Within HSE06, Mg4Se3S (Pm-3m) is found to have a theoretical energy band gap of 2.76 eV.
Al3NP2 (P3m1) (on the lattice of Ga3NP2) was studied in WC (remark: doubtful: the gap is so narrow that the bands may be crossed or inverted), where its theoretical energy band gap equals 0.04 eV.
Within PBE, monoclinic PbSnZn2 (Pm, no. 6) (on the lattice of Zn2PbBi) is found to have a theoretical energy band gap of 0.00 eV.
Within r2SCAN, monoclinic GST (Cm, no. 8) (+3% uniaxial strain along [001], other dimensions held) (remark: doubtful: the gap is so narrow that the bands may be crossed or inverted) is found to have a theoretical energy band gap of 0.03 eV. Measurements on unstrained Ge2Sb2Te5 (alloy, P-3m1) find an optical gap of 0.5 eV (optical absorption edge).
Within PBEsol, tetragonal Al2LaO6Y (I-42m, no. 121) (at 4.5 GPa) is found to have a theoretical energy band gap of 3.61 eV.
Within HSE06@PBE, orthorhombic HfO5W (Pmn2_1, no. 31) (at 4 GPa) is found to have a theoretical energy band gap of 2.50 eV.
Within PBE+D3(BJ), trigonal Mo2Re2S7Se (P3m1, no. 156) (+1.5% biaxial strain in the (0001) plane) is found to have a theoretical energy band gap of 0.00 eV.
CsRbAgAuCl6 (F-43m) was studied in HSE06, where its theoretical energy band gap equals 0.00 eV.
1T-SnSe2 (P-3m1) (at 3 GPa) was studied in rSCAN, where its theoretical energy band gap equals 0.60 eV. Experimentally, SnSe2 (P-3m1) has a band gap of 1.0 eV (n-type).
Within PBE0@PBE, cotunnite hafnium oxide (at 4.5 GPa) is found to have a theoretical energy band gap of 5.83 eV. As measured, HfO2 (monoclinic, P21/c) at ambient pressure has a band gap of 5.7 eV.
Within PBEsol, In4AlP2Sb3 (R3m) (+2.25% biaxial strain in the (0001) plane, other dimensions held) is found to have a theoretical energy band gap of 0.00 eV.
rhombohedral Ga2In2PSb3 (R3m, no. 160) was studied in PBE, where its theoretical energy band gap equals 0.00 eV.
orthorhombic MgO6Si2Zn (Pmc2_1, no. 26) (on the lattice of MgZnGe2O6) was studied in PBE, where its theoretical energy band gap equals 2.82 eV.
trigonal ReS4V (P-3m1, no. 164) was studied in LDA, where its theoretical energy band gap equals 0.00 eV.
trigonal AgBr2Cu (P3m1, no. 156) (+1.5% biaxial strain in the (0001) plane, other dimensions held) was studied in optB88-vdW, where its theoretical energy band gap equals 0.63 eV.
Within mBJ, monoclinic AlGa3In4N8 (Pm, no. 6) is found to have a theoretical energy band gap of 1.41 eV.